DFT results

ZB gallium arsenide, +2% equibiaxial strain in (110) | r2SCAN | energy difference ΔE with respect to the unstrained lattice 8.707 meV atom⁻¹ | average in-plane stress (σxx + σyy)/2 (tensile > 0) 3.080 GPa
monoclinic titanium dioxide (#12) | r2SCAN | softest optical mode frequency at q = 0 (negative if unstable) 139.3 cm⁻¹ | ε∞ (isotropic average) 5.615 | orientationally averaged refractive index in the long-wavelength limit 2.370 [observed: TiO2 (phase not stated): refractive index 2.7 (at 632 nm, 298 K); TiO2 (rutile, P42/mnm): electronic permittivity 7.33 (low temperature)]
HfZr2SiC4 (P3m1), -1.5% biaxial strain in the (11-20) plane | r2SCAN | strain perpendicular to the (11-20) plane 1.586 %
cinnabar (mercury sulfide) | HSE06+D3(BJ) | mean atomic volume 23.0 Å3/atom [observed: volume 23.55 Å³/atom (diffraction)]
tetragonal GeLaNPd (#129) | optPBE-vdW | mean atomic volume 18.0 Å3/atom
orthorhombic NiPSr2 (#38) | PBEsol | bulk resistivity at room temperature 107.4 uOhm cm
beta-rubidium silanide | r2SCAN | ΔEf -0.19 eV/atom
orthorhombic C3W2Zr2 (#44) | PET-OMat-S (machine-learned potential) | shear modulus (VRH average) 145.0 GPa | VRH Young's modulus 362.7 GPa | Poisson's ratio (Hill) 0.251 | longitudinal sound speed in the polycrystalline material 6.367 km/s | transverse acoustic velocity vT in polycrystalline form 3.670 km/s | θD^el 517.0 K
orthorhombic CuMg2Pt3Zn6 (#44) | r2SCAN+SOC | mean atomic volume 15.8 Å3/atom
trigonal Cd3Hg2MgS6 (#156), uniaxially strained by +1.6% along [11-20], zero transverse strain | HSE06 | computed band gap 1.31 eV
delafossite PdCoO2 (R-3m) | PBEsol+DMFT | largest long-lived d-shell local moment in the paramagnetic state 0.052 μB | highest instantaneous on-site magnetic moment of the d electrons 1.031 μB | quasiparticle mass enhancement 1/Z 1.218
tetragonal MoPd3Zn2 (#123) | PBEsol | ρ0λ within the basal plane 10.16 10⁻¹⁶ Ω m² | c-axis resistivity–mean free path product 12.84 10⁻¹⁶ Ω m² | Poisson's ratio (Hill) 0.315 | longitudinal sound speed in the polycrystalline material 5.309 km/s | transverse acoustic velocity vT in polycrystalline form 2.759 km/s | θD^el 381.2 K
tetragonal AuLa2Pt (#123) | HISS (remark: without LO-TO splitting) | highest-frequency Γ mode without LO–TO splitting 135 cm⁻¹
trigonal InN2Sc (#156), ε_[1-100] = -3%, uniaxial | PBEsol on HSE06 bands+SOC | directionally averaged electron mobility at 300 K 719.1 cm²/Vs | electron mobility along the stress direction at 300 K 871.6 cm²/Vs | mean transverse electron mobility (⊥ to the loading axis, 300 K) 642.9 cm²/Vs | isotropically averaged hole mobility (T = 300 K) 35.23 cm²/Vs | μp (∥ stress, 300 K) 74.83 cm²/Vs | mean hole mobility transverse to the applied stress at 300 K 15.42 cm²/Vs
tetragonal Ag2Te4ZnZr (#82) | r2SCAN | softest optical mode frequency at q = 0 (negative if unstable) 28.98 cm⁻¹
orthorhombic BaMgO2 (#62) | rigid-ion Morse (force field) (remark: without LO-TO splitting) | highest-frequency Γ mode without LO–TO splitting 715 cm⁻¹
tetragonal Ca2ClO3Sc (#129) | MACE-MPA-0 (machine-learned potential) | softest optical mode frequency at q = 0 (negative if unstable) -120.8 cm⁻¹
YAu2Tl (Fm-3m) | PET-OMat-S (machine-learned potential) (remark: without LO-TO splitting) | highest-frequency Γ mode without LO–TO splitting 92 cm⁻¹
orthorhombic MnPt5 (#65) | WC | magnetization M 0.76 μB per atom
trigonal BCTi2 (#164) | SevenNet-0 (machine-learned potential) | mean atomic volume 10.9 Å3/atom
C40 vanadium disilicide, +0.75% shear deformation between [11-20] and [1-100] | r2SCAN | average nearest-neighbor distance 2.471 Å | minimum distance from V to its nearest neighbors 2.488 Å | d_max from V to its first coordination shell 2.659 Å
hexagonal Pd4V3 (#191) | r2SCAN | near-Fermi-level density of states (DOS, window half-width ≈ 0.2 eV) 0.845 states/eV per atom
hexagonal lead telluride (#194), +1.2% equibiaxial strain in (11-20) | rev-vdW-DF2 | energy difference ΔE with respect to the unstrained lattice 2.053 meV atom⁻¹ | average in-plane stress (σxx + σyy)/2 (tensile > 0) 0.745 GPa
cubic CuIrSc2 (#225) | LDA | ΔEf -0.70 eV/atom